formula & space group & system & measured & method & remark & result \\
\hline
monoclinic Y$_{5}$Ir$_{2}$ & C2/c & - & - & HSE06 hybrid DFT & - & density of states within about 0.4 eV of the Fermi level 0.772 states/eV per atom \\
La$_{2}$Ir & - & thin (10$\bar{1}$0)-oriented layer, about 11 Å thick, with Ce for the outermost La & - & LDA (VWN) & - & theoretical band gap 0.00 eV \\
orthorhombic W$_{2}$SeTe$_{3}$ & Pmc2$_{1}$ & two-dimensional crystal, 3 layers & - & rVV10 & - & cleavage energy 0.48 J/m2 \\
tetragonal Zr$_{3}$PdZn$_{2}$(101) & P4/mmm & 12.5 Å film & - & PET-OMat-S (machine-learned potential) & - & surface energy 1.52 J/m2 \\
cubic SrCaSn & F$\bar{4}$3m & - & SrCaSn (Pnma): volume 35.12 Å³/atom (diffraction) & PET-OMAD-S (machine-learned potential) & - & volume 37.8 Å³/atom \\
AuCrTe2 & R-3m & (11-20) surface, 5.9 Å film & - & HSE12s & - & net moment 0.75 μB/atom \\
tetragonal Pd$_{2}$Te(001) & I4/mmm & 12.3 Å film & - & r2SCAN+rVV10 & - & work function 4.41 eV \\
Hf3VZn8 & Cm & - & - & BEEF-vdW & - & density of states within about 0.4 eV of the Fermi level 0.660 states/eV per atom; spin polarisation near the Fermi level -18.26 %; largest spin moment on one atom 2.032 μB \\
RuOsSe4 & P2/m & neutral Os vacancy, 24-atom cell & - & r2SCAN meta-GGA & - & mean outward shift of the defect site's first shell of neighbours 0.036 Å; largest shift of a host atom 0.089 Å \\
Pb2FeBiO6 & C2/m & (010) surface, 5.7 Å film & - & r2SCAN meta-GGA & not the ground state & electron affinity 4.21 eV \\
Ta2WMo2 & Fmm2 & (010) surface, 6.8 Å film & - & r2SCAN meta-GGA & - & density of states within about 0.2 eV of the Fermi level 0.951 states/eV per atom \\
monoclinic CsMgTlTe$_{2}$(010) & C2/m & 4.7 Å film & - & DFT (PBEsol) & - & theoretical band gap 2.19 eV \\
monoclinic In$_{5}$As$_{4}$Sb & Cm & V$_\text{In}^{0}$ (next to 4 As), 30-atom cell & - & HSE06 hybrid DFT & doubtful & net spin moment of the cell 0.001 μB; largest spin moment on one atom 0.023 μB \\
monoclinic CdHg$_{2}$SSe$_{2}$ & Cm & As$_\text{S}$, 1 in 6 & - & HISS & - & theoretical widest gap near the Fermi level 0.565 eV; theoretical gap between filled and empty levels 0.565 eV; largest spin moment on one atom 0.387 μB \\
rhombohedral Co$_{4}$PtNi$_{3}$(11$\bar{2}$0) & R3m & 3.8 Å film & - & r2SCAN meta-GGA & - & largest spin moment on one atom 2.155 μB \\
Y2IrSi2 & - & (100) film, about 13 Å thick (on the ordered crystal's own axes) & - & HSE06 hybrid DFT & - & theoretical band gap 0.00 eV \\
hexagonal PdAu$_{3}$Cu$_{2}$In$_{3}$(10$\bar{1}$0) & P$\bar{6}$2m & 19.8 Å film & - & PET-MAD-S 1.6 (machine-learned potential) & - & surface energy 1.02 J/m2 \\
α-TeVO$_{4}$(001) & P2$_{1}$/c & 12.1 Å film & - & r2SCAN+rVV10 & - & electron affinity 4.42 eV \\
trigonal W$_{2}$AgCuAl$_{8}$ & P312 & V$_\text{Al}^{0}$ (next to 1 Ag, 8 Al, 1 Cu and 2 W), 36-atom cell & - & r2SCAN meta-GGA & - & mean outward shift of the defect site's first shell of neighbours -0.058 Å; largest shift of a host atom 0.296 Å \\
monoclinic CSi$_{7}$ & C2/m & - & - & r2SCAN meta-GGA & doubtful: a label or description may not fit the structure that was computed & energy of formation 0.92 eV/atom \\
tetragonal Ti$_{2}$Ag & I4/mmm & As$_\text{Ti}$, 1 in 18 & - & SCAN+rVV10 & - & density of states within about 0.4 eV of the Fermi level 0.780 states/eV per atom \\
Ba2InO3Cl & P4/nmm & - & - & HSE06 hybrid DFT & - & theoretical smallest direct gap 4.153 eV \\
rhombohedral Cu$_{2}$MoCl$_{6}$ & R3 & - & - & r2SCAN+D3(BJ) & - & volume 21.8 Å³/atom \\
trigonal Ga$_{3}$AlP$_{4}$ & P3m1 & V$_\text{Ga}^{0}$ (site 6 of 6), 48-atom cell, from the pure elements & - & DFT (PBEsol) & doubtful & defect formation energy 4.40 eV \\